DFT results

| Crystal | Symmetry | System | Theory | Result | observed |
|---|---|---|---|---|---|
| Li$_{6}$CSe | No. 166 | - | SevenNet-l3i5 (machine-learned potential) | lowest optical phonon at the zone centre (negative if imaginary) 96.06 cm⁻¹ | - |
| Zn6S5Se | P3m1 | - | DFT-r2SCAN | mean electron effective mass 0.19 m_e | - |
| YSc$_{2}$In$_{2}$N$_{5}$ | No. 160 | - | DFT-r2SCAN | hole mass (harmonic mean over directions) 0.431 m_e | - |
| Heusler Co$_{2}$VSi | - | with the lattice vectors of Co$_{2}$FeSi | PET-OMat-S (machine-learned potential) | lowest optical phonon at the zone centre (negative if imaginary) 201.3 cm⁻¹ | - |
| Co$_{5}$Cu | No. 189 | - | DFT-r2SCAN | theoretical band gap 0.0 eV | - |
| Co$_{4}$GaAlO$_{7}$ | No. 194 | - | PBE+U | net magnetic moment 0.0 μB/atom | - |
| SnGeO$_{2}$ | No. 129 | +1.5% isotropic strain within the (001) plane | DFT (LDA) | energy relative to the unstrained cell 4.392 meV/atom; mean in-plane stress, positive in tension 3.057 GPa | - |
| cubic rhenium trioxide | No. 221 | uniaxial strain ε = +1% along [001] | DFT-r2SCAN | lowest optical phonon at the zone centre (negative if imaginary) 315.6 cm⁻¹ | - |
| rubidium chloride (RbCl) | No. 225 | with the lattice vectors of RbBr | GW (G0W0 from PBE) | theoretical smallest direct gap 7.523 eV | unstrained RbCl (NaCl type, Fm-3m): band gap = 8.2 eV |
| CoAgSn2 | Pmn21 | - | DFT-PBE | theoretical band gap 0.0 eV | - |
| NdBC | No. 107 | - | DFT-r2SCAN | net magnetic moment 1.0 μB/atom | - |
| KCuTiN₂ | P-4m2 | - | PET-OMAD-S (machine-learned potential) | volume 15 Å³/atom | - |
| Ga$_{7}$BAs$_{8}$ | No. 6 | - | DFT-r2SCAN | lattice constant a 6.452 Å; lattice constant b 7.844 Å; lattice constant c 6.772 Å; density 5.321 g/cm³; mean distance to the nearest neighbour 2.333 Å; β of the conventional cell 90.02 ° | - |
| In$_{3}$NPAs | No. 156 | uniaxial strain ε = -1.5% along [0001] | PBE+D3(BJ) | volume 23 Å³/atom | - |
| KTO (KTaO$_{3}$) | No. 221 | +1.6% isotropic strain within the (111) plane | DFT-r2SCAN | theoretical band gap 2.5 eV | unstrained KTaO3 (Pm-3m): band gap = 3.6 eV (powder, diffuse reflectance absorption spectroscopy) |
| B$_{7}$N$_{6}$P | No. 119 | +2.25% isotropic strain within the (001) plane | PET-OMAD-S (machine-learned potential) | energy relative to the unstrained cell 12.58 meV/atom; mean in-plane stress, positive in tension 13.33 GPa | - |